Simulation summary

PBEsol run on rock-salt BaO (space group Fm-3m), Si-for-O substitution, 1 in 27 (remark: doubtful) finished: calculated max. energy gap near E_F = 0.690 eV; vs experiment: undoped BaO (Fm-3m): band gap = 3.8 eV
HSE06 run on Cu2InAlO4 (space group Imm2), Zn-for-In substitution, 1 in 4 (remark: doubtful: the run may have ended in a false, metastable or unconverged electronic or spin state) finished: calculated max. energy gap near E_F = 1.706 eV, calculated E_gap (HOMO-LUMO) = 0.000 eV, largest on-site spin moment = 0.289 μB
HSE06 run on Al2SiS (space group I-42d), Se-for-S substitution, 25% Se finished: calculated max. energy gap near E_F = 1.700 eV, calculated E_gap (HOMO-LUMO) = 1.700 eV
HSE06 run on Cd4MnSe4Te (space group I-4), P-for-Te substitution, 1 in 4 finished: calculated max. energy gap near E_F = 1.249 eV, total spin moment m_s of the cell = 19 μB, largest on-site spin moment = 4.449 μB
DD-RSH-CAM run on Ba2La2NiTe2O12 (space group R-3) finished: calculated max. energy gap near E_F = 5.953 eV, calculated E_gap (HOMO-LUMO) = 5.953 eV, largest on-site spin moment = 1.860 μB
LC-ωPBE run on MnPdO4 (space group P2_1/c), neutral Mn-on-Pd antisite defect, 36-atom cell (remark: doubtful) finished: calculated max. energy gap near E_F = 6.479 eV, calculated E_gap (HOMO-LUMO) = 6.479 eV
PBEsol run on HfSnO4 (space group Cmmm), neutral H at an interstitial site, 48-atom cell finished: calculated max. energy gap near E_F = 2.341 eV, calculated E_gap (HOMO-LUMO) = 0.000 eV
PBEsol run on In5AlP5As (space group Cm) finished: calculated max. energy gap near E_F = 0.702 eV, calculated E_gap (HOMO-LUMO) = 0.702 eV
HSE06 run on SnGa4S7 (space group Pc), Cl-for-S substitution (site 4 of 7), 1 in 14 finished: calculated max. energy gap near E_F = 1.964 eV, calculated E_gap (HOMO-LUMO) = 0.000 eV; vs experiment: undoped SnGa4S7 (Pc): band gap = 3.1 eV
PBEsol run on BaYBSe4 (space group P2_1/m) finished: calculated max. energy gap near E_F = 1.201 eV, calculated E_gap (HOMO-LUMO) = 1.201 eV
revTPSS run on PH4I (space group P4/nmm) finished: calculated max. energy gap near E_F = 4.103 eV, calculated E_gap (HOMO-LUMO) = 4.103 eV
PBE0 run on Ba2CuWO6 (space group I4/mmm), neutral Ba vacancy, 30-atom cell (remark: doubtful: the moment doesn't fit the electron count, so bands are partly filled on this k-mesh) finished: calculated max. energy gap near E_F = 1.169 eV, calculated E_gap (HOMO-LUMO) = 0.000 eV, total spin moment m_s of the cell = 2 μB, largest on-site spin moment = 0.736 μB
r2SCAN+rVV10 run on MnRh2S4 (space group I41/amd), Pd substituting for Rh, 1 in 8 finished: calculated max. energy gap near E_F = 0.355 eV, calculated E_gap (HOMO-LUMO) = 0.000 eV
HSE06 run on zircon-type HfSiO4, Zn-for-Si substitution, 1 in 8 finished: calculated max. energy gap near E_F = 6.167 eV, calculated E_gap (HOMO-LUMO) = 0.765 eV, total spin moment m_s of the cell = 2 μB, largest on-site spin moment = 0.357 μB; vs experiment: undoped HfSiO4 (amorphous): band gap = 6.0 eV
DD-PBE0 run on LiCu2TaSe4 (space group P-42m), As-for-Se substitution, 1 in 16 finished: calculated max. energy gap near E_F = 1.528 eV, calculated E_gap (HOMO-LUMO) = 0.956 eV, total spin moment m_s of the cell = 1 μB, largest on-site spin moment = 0.230 μB
HSE06 run on LiSr2SiO4F (space group P2_1/m) finished: calculated max. energy gap near E_F = 6.803 eV, calculated E_gap (HOMO-LUMO) = 6.803 eV
HISS run on CsK2CdF5 (space group Immm), neutral F vacancy (next to 2 Cd), 36-atom cell finished: calculated max. energy gap near E_F = 4.549 eV, calculated E_gap (HOMO-LUMO) = 1.671 eV, total spin moment m_s of the cell = 1 μB, largest on-site spin moment = 0.062 μB
HSE06 run on ordered AlAs0.75Sb0.25 (space group Amm2), neutral Sb vacancy, 48-atom cell finished: calculated max. energy gap near E_F = 0.993 eV, calculated E_gap (HOMO-LUMO) = 0.000 eV
HSE06 run on In7P2As2Sb3 (space group I-4m2) finished: calculated max. energy gap near E_F = 0.293 eV, calculated E_gap (HOMO-LUMO) = 0.293 eV
HSE06 run on Ga2AlN3 (space group Pm), neutral N vacancy (site 6 of 6), 24-atom cell finished: calculated max. energy gap near E_F = 2.245 eV, calculated E_gap (HOMO-LUMO) = 0.000 eV; vs experiment: Ga2AlN3 (alloy, P63mc): band gap = 4.09 eV (film, photoluminescence peak)
LDA run on Sr3SiO (space group Pnma), P-for-O substitution, 25% P (remark: doubtful) finished: calculated max. energy gap near E_F = 0.600 eV; vs experiment: undoped Sr3SiO (Pnma): band gap = 0.84 eV (powder, diffuse reflectance)
rVV10 run on ordered W0.5Mo0.5S2 (space group Cm) finished: calculated max. energy gap near E_F = 0.785 eV, calculated E_gap (HOMO-LUMO) = 0.785 eV; vs experiment: W0.5Mo0.5S2 (alloy, P63/mmc): band gap = 1.4 eV (photoluminescence at ambient conditions)
GW (G0W0@r2SCAN) run on MgZn3STe3 (space group Pm) finished: calculated max. energy gap near E_F = 1.727 eV, calculated E_gap (HOMO-LUMO) = 1.727 eV
r2SCAN run on Mg2ZrTiN4 (space group P2/m) finished: calculated max. energy gap near E_F = 0.914 eV, calculated E_gap (HOMO-LUMO) = 0.914 eV
HISS run on MgHg3Zn2S6 (space group Cm), Se-for-S substitution (next to 2 Hg and 2 Zn), 1 in 18 finished: calculated max. energy gap near E_F = 2.148 eV, calculated E_gap (HOMO-LUMO) = 2.148 eV
HSE06 run on In6P2As3Sb (space group P-4m2), Te-for-Sb substitution, 1 in 4 finished: calculated max. energy gap near E_F = 0.373 eV, calculated E_gap (HOMO-LUMO) = 0.000 eV
r2SCANh run on Cd4Hg2SeTe5 (space group P3m1), neutral Te-on-Hg antisite defect (next to 1 Se and 3 Te), 36-atom cell finished: calculated max. energy gap near E_F = 0.811 eV, calculated E_gap (HOMO-LUMO) = 0.811 eV
HSE06 run on BaSe3 (space group P2_12_12), Br-for-Se substitution (site 2 of 3), 1 in 24 finished: calculated max. energy gap near E_F = 0.241 eV, calculated E_gap (HOMO-LUMO) = 0.000 eV; vs experiment: undoped BaSe3 (P-421m): band gap = 1.6 eV (powder, optical absorption edge)
DD-r2SCANH run on InGa6P7 (space group P1), neutral P vacancy (site 3 of 4), 28-atom cell (remark: doubtful: the run may have ended in a false, metastable or unconverged electronic or spin state) finished: calculated max. energy gap near E_F = 1.311 eV, total spin moment m_s of the cell = 0.000 μB, largest on-site spin moment = 0.000 μB
HSE06 run on Fr2GeAs2 (space group C2/c), neutral As vacancy, 30-atom cell (remark: doubtful) finished: calculated max. energy gap near E_F = 0.588 eV
GW (G0W0@r2SCAN) run on B8 MgTe finished: calculated max. energy gap near E_F = 1.596 eV, calculated E_gap (HOMO-LUMO) = 1.596 eV; vs experiment: MgTe (phase not stated): band gap = 3.49 eV
r2SCAN run on zinc-blende CdTe (space group F-43m), S-for-Te substitution, 1 in 16 finished: calculated max. energy gap near E_F = 1.113 eV, calculated E_gap (HOMO-LUMO) = 1.113 eV; vs experiment: undoped CdTe (cubic, F-43m): band gap = 1.45 eV